Simulation summary

tetragonal AgHg$_2$GaS$_4$ in I$\bar{4}$2m, tetragonal
functional: PET-OMat-S (machine-learned potential)
ΔH$_f$: -0.32 eV/atom

Y2ScRh3 in Cmmm
functional: DFT (PBEsol)
calculated bandgap energy: 0.00 eV

tetragonal NiTaO$_4$ in I4$_1$md, tetragonal, (100) slab, t$_{film}$ = 9.8 Å
functional: r2SCAN meta-GGA
remark: doubtful: two programs disagree under PBEsol
total magnetic moment per atom: 0.17 μB/atom

tetragonal BaSrLa$_2$Al$_4$O$_{12}$ in I4/mmm, tetragonal
functional: SevenNet-l3i5 (machine-learned potential)
polycrystalline shear wave velocity: 3.558 km s⁻¹
θ$_D$ from elastic constants: 524.8 K

Ga5N2As2Sb in R3m
functional: r2SCAN meta-GGA
calculated E$_{LUMO}$ − E$_{HOMO}$: 0.000 eV

cubic PdSnS in P2$_1$3, cubic, neutral S monovacancy, 24-atom simulation cell, with respect to the elemental phases
functional: DFT-LDA
remark: doubtful: it includes the strain energy of another functional's geometry
formation energy: 2.62 eV

monoclinic In$_3$GaAl$_3$P$_7$ in Cm, monoclinic, neutral P monovacancy (site 1 of 7), simulation box of 42 atoms
functional: HSE06 hybrid DFT
calculated widest gap in the density of states around E$_F$: 0.291 eV
calculated E$_{LUMO}$ − E$_{HOMO}$: 0.000 eV
largest local spin magnetic moment μ$_{spin}$: 0.107 μB

L12 TiPt3 in Pm-3m, Hf substituting for Pt, 1 in 24
functional: DFT (PBEsol)
remark: doubtful
D(E) averaged from about 0.4 eV below to about 0.4 eV above E$_F$: 0.658 states/eV per atom

orthorhombic Fe$_6$Co$_3$PtNi$_2$ in Imm2, orthorhombic, neutral Pt on the Co site (site 3 of 3), 36-atom simulation cell, with respect to the elemental phases
functional: r2SCAN meta-GGA
remark: doubtful: it includes the strain energy of another functional's geometry
formation energy: -0.26 eV

rhombohedral CaLaFe$_2$O$_6$ in R32, rhombohedral
functional: HSEsol
largest local spin magnetic moment μ$_{spin}$: 3.896 μB

orthorhombic WMoSe$_3$Te in Pmm2, orthorhombic, neutral W on the Mo site (site 1 of 2), simulation box of 24 atoms
functional: r2SCAN+rVV10
calculated widest gap in the density of states around E$_F$: 0.830 eV
calculated E$_{LUMO}$ − E$_{HOMO}$: 0.830 eV

cubic TiNbVIr in F$\bar{4}$3m, cubic, (110) slab, t$_{film}$ = 8.7 Å
functional: r2SCAN meta-GGA
E$_{vac}$ − E$_F$: 4.46 eV

Ga4AlPSb4 in R3m, (11-20) surface, 8.5 Å film
functional: r2SCAN meta-GGA
nearest-neighbor distance averaged over all atoms: 2.552 Å
film thickness measured between the outermost atomic centers: 7.175 Å
shortest interatomic distance: 2.317 Å

tetragonal RhNi$_4$ in I4/m, tetragonal, (110) slab, t$_{film}$ = 4.0 Å
functional: HSE06 hybrid DFT
remark: doubtful: the cells may be in different spin or electronic states, so their differences needn't come from the stated change
total magnetic moment per atom: 1.00 μB/atom

PtCoGe, (010) surface slab, ca. 9 Å thick, in the ordered crystal's own setting, outermost Co sites occupied by Ni
functional: DFT (PBEsol)
total magnetic moment per atom: 0.01 μB/atom

monoclinic SrSnS$_2$ in P2$_1$/m, monoclinic, (010) slab, t$_{film}$ = 4.1 Å
functional: HSE12s
remark: doubtful: it includes the strain energy of another functional's geometry
E$_{surf}$: 0.39 J/m^2

monoclinic Al$_3$BAsP$_3$ in Cm, monoclinic
functional: HSE06 hybrid DFT
calculated bandgap energy: 1.81 eV

tetragonal TiNb$_2$Mn$_3$ in P4/mmm, tetragonal
functional: DFT (PBEsol)
volume: 13.5 A^3/atom

Sr2N2I in C2/c
functional: HISS
D(E) averaged from about 0.4 eV below to about 0.4 eV above E$_F$: 0.149 states/eV per atom

rhombohedral Nb$_2$W$_2$O$_{11}$ in R$\bar{3}$m, rhombohedral, isolated sheet, layer number N = 1
functional: HSE06+D3
VBM depth below vacuum: 10.12 eV

AuCu3-type YPd$_3$
functional: r2SCAN meta-GGA
D(E) averaged from about 0.4 eV below to about 0.4 eV above E$_F$: 0.529 states/eV per atom

tetragonal SrPdTe in I4$_1$md, tetragonal
functional: DFT (PBEsol)
C$_{44}$: 18.01 GPa
VRH Poisson's ratio: 0.339
polycrystalline P-wave velocity: 3.723 km s⁻¹
polycrystalline shear wave velocity: 1.836 km s⁻¹
θ$_D$ from elastic constants: 206.4 K

tetragonal ScAl$_2$Si in I$\bar{4}$m2, tetragonal
functional: mBEEF
D(E) averaged from about 0.4 eV below to about 0.4 eV above E$_F$: 0.338 states/eV per atom

Mg4CuZn, (100) film, about 13 Å thick, with Ca for the outermost Mg
functional: r2SCAN meta-GGA
E$_{vac}$ − E$_F$: 2.90 eV

orthorhombic MoPt$_2$ in Immm, orthorhombic
functional: rev-vdW-DF2
remark: doubtful: it includes the strain energy of another functional's geometry
ΔH$_f$: -0.38 eV/atom

orthorhombic KTlSe$_3$ in Cmc2$_1$, orthorhombic, (110) slab, t$_{film}$ = 12.0 Å
functional: HSE06 hybrid DFT
calculated bandgap energy: 1.61 eV

rhombohedral SrNbO$_3$ in R$\bar{3}$c, rhombohedral, neutral Sr monovacancy, simulation box of 40 atoms
functional: MS-B86bl
remark: doubtful
D(E) averaged from about 0.4 eV below to about 0.4 eV above E$_F$: 0.237 states/eV per atom

In2AsSb in I-42d, (110) surface, 6.7 Å film
functional: DFT-LDA
calculated lowest direct bandgap: 0.444 eV
expt.: InAs0.50Sb0.50 (alloy, zinc blende, F-43m): band gap 0.11 eV (film, 5 K, magneto-infrared transmission)

cubic Nb$_6$FeSn in Pm$\bar{3}$, cubic, Fe-site Zn, on 1 of 4 sublattice sites
functional: r2SCAN meta-GGA
D(E) averaged from about 0.4 eV below to about 0.4 eV above E$_F$: 0.978 states/eV per atom
degree of spin polarisation around E$_F$: 15.06 %
total spin moment m$_s$ of the cell: 3.633 μB
largest local spin magnetic moment μ$_{spin}$: 2.722 μB

HfTiSe3Te in Pm, neutral Se vacancy (site 2 of 3), 24-atom cell
functional: r2SCAN+D3(BJ)
D(E) averaged from about 0.4 eV below to about 0.4 eV above E$_F$: 0.484 states/eV per atom

Mg2PbF6 in P-31m, (10-11) surface, 10.3 Å film
functional: r2SCAN meta-GGA
nearest-neighbor distance averaged over all atoms: 1.996 Å
film thickness measured between the outermost atomic centers: 9.044 Å
shortest interatomic distance: 1.902 Å

rhombohedral MgZr$_2$N in R3m, rhombohedral, (11$\bar{2}$0) slab, t$_{film}$ = 9.8 Å
functional: TASK
E$_{vac}$ − E$_F$: 2.68 eV